AgCuAl2Te4 (I-42m) | HISS (remark: without LO-TO splitting) | highest optical phonon frequency at Γ: 355 cm⁻¹
hexagonal ordered Ti₃In₀.₅Ga₀.₅ (P6̄m2), fixed Ti₆InBi cell | HSE06 hybrid DFT (remark: without LO-TO splitting) | highest optical phonon frequency at Γ: 275 cm⁻¹
Ba2IrO4 (I4/mmm), -1% uniaxial strain along [110] | r2SCAN meta-GGA (remark: without LO-TO splitting) | highest optical phonon frequency at Γ: 567 cm⁻¹
chalcopyrite silver indium selenide, uniaxial [110] strain of -4.5% | HSE06 hybrid DFT (remark: without LO-TO splitting) | highest optical phonon frequency at Γ: 213 cm⁻¹; vs experiment: unstrained AgInSe2 (I-42d): highest zone-centre phonon 219 cm⁻¹ (single crystal, polarised far-infrared reflectivity at room temperature)
trigonal ordered In₀.₅Ga₀.₅Bi (P3m1) | r2SCAN meta-GGA (remark: without LO-TO splitting) | highest optical phonon frequency at Γ: 181 cm⁻¹
hexagonal BaMg₃ (P6₃/mmc) | DFT (PBEsol) (remark: without LO-TO splitting) | highest optical phonon frequency at Γ: 196 cm⁻¹
tetragonal Bi₂BrO₄Sc (P4/mmm) | DFT (PBEsol) (remark: without LO-TO splitting) | highest optical phonon frequency at Γ: 555 cm⁻¹
ScI3 (R-3), +3% biaxial strain in the (0001) plane | DFT-LDA (remark: without LO-TO splitting) | highest optical phonon frequency at Γ: 253 cm⁻¹
orthorhombic AlAs₂In₃P₂ (Amm2), +1.5% [001] uniaxial strain, lateral dimensions fixed | DFT (PBEsol) (remark: without LO-TO splitting) | highest optical phonon frequency at Γ: 355 cm⁻¹
tetragonal Cd₄S₅Sn (I4/mmm) | PET-OMat-S (machine-learned potential) (remark: without LO-TO splitting) | highest optical phonon frequency at Γ: 248 cm⁻¹
HfSeTe (P3m1), at 6 GPa | rVV10 (remark: without LO-TO splitting) | highest optical phonon frequency at Γ: 223 cm⁻¹
Cd2SnS2Se (P3m1) | PET-OMat-S (machine-learned potential) (remark: without LO-TO splitting) | highest optical phonon frequency at Γ: 231 cm⁻¹